KFe2AsS2 in Cmcm by DFT-r2SCAN -> E_f -0.69 eV/atom
GeSi2O6 in I-42m by DFT-r2SCAN -> V/N 19.0 Å3/atom
iron(II) titanate (FeTiO3) in C2/c by r2SCAN+U -> E_f -2.54 eV/atom [measured: FeTiO3 (ilmenite, R-3): formation enthalpy = -1231.9 kJ/mol (298 K, internally consistent dataset, optimised value)]
TiWC2 in P63/mmc by DFT-r2SCAN -> V/N 10.5 Å3/atom
α-cristobalite germania by DFT-PBE -> V/N 15.8 Å3/atom [measured: GeO2 (P42/mnm): volume = 9.20 Å³/atom (diffraction)]
BaPS3 in P21/c by DFT-r2SCAN -> E_f -1.39 eV/atom
AcPtSb in P6_3/mmc by r2SCAN+rVV10 -> theoretical density 11.16 g/cm^3, atomization energy per atom 5.56 eV/atom, electronic density of states at the Fermi level N(EF) 0.195 per eV per atom
Fe4Co2SiAs in R-3m by DFT-r2SCAN -> calculated band gap 0.00 eV
OII-hafnia by DFT-HSE06 -> calculated minimum direct energy gap 4.97 eV [measured: HfO2 (monoclinic, P21/c): smallest direct gap = 5.61 eV (powder, 300 K, diffuse reflectance)]
Hf4Ta3N8 in R3m, spin-unpolarized by DFT-r2SCAN -> E_f -1.55 eV/atom
Li17PO7 in I4mm by DFT-HSE06 -> calculated band gap 2.79 eV
NdMnSi in P4/nmm by DFT-r2SCAN (remark: 4f levels left out) -> calculated band gap 0.00 eV
TlCuHfS3 in Cmcm by DFT-r2SCAN -> total magnetic moment per atom 0.00 μ_B/atom
Li5Mn3Sb4 in I-42m by DFT-r2SCAN -> calculated band gap 0.00 eV
Sr2Yb7As6 in R-3 by DFT-PBE -> V/N 27.5 Å3/atom
Na2UF8 in I4/mmm by DFT-r2SCAN -> theoretical density 4.58 g/cm^3, decomposition energy ΔEd (compound minus competing phases) -55 meV/atom, atomization energy per atom 4.68 eV/atom
CoMn(TeO3)2 in Cm by r2SCAN+U -> E_f -1.37 eV/atom
LuOs3B2 in P6/mmm by DFT-r2SCAN -> calculated band gap 0.00 eV [measured: band gap = 0 eV (a metal, no gap)]
arsenic (As) in P2/m by DFT-r2SCAN -> ωp,min over all directions 0.43 eV, largest principal plasma frequency 0.76 eV, vF (rms) 2.77 10⁵ m/s, ρλ product 381.2 10⁻¹⁶ Ω m², resistivity × electron MFP, best axis 288.1 10⁻¹⁶ Ω m², resistivity times electron mean free path along the axis where the product is largest 603.4 10⁻¹⁶ Ω m²
LiGaVO4 in C2 by DFT-r2SCAN -> largest local moment 0.75 μ_B, magnetisation μ0M 0.00 T, energy of the lowest non-ferromagnetic order relative to the ferromagnetic state -3.9 meV per magnetic atom
CsSi2BO6 in Cc by DFT-r2SCAN -> theoretical density 3.07 g/cm^3, decomposition energy ΔEd (compound minus competing phases) 78 meV/atom, atomization energy per atom 6.10 eV/atom
IrTeCl in P3m1 by r2SCAN+D4 -> E_f -0.46 eV/atom
potassium nickel trichloride (KNiCl3) in Imma by r2SCAN+U -> calculated minimum direct energy gap 2.61 eV
NaPbBiTe3 in Imm2 by DFT-HSE06 -> calculated band gap 0.40 eV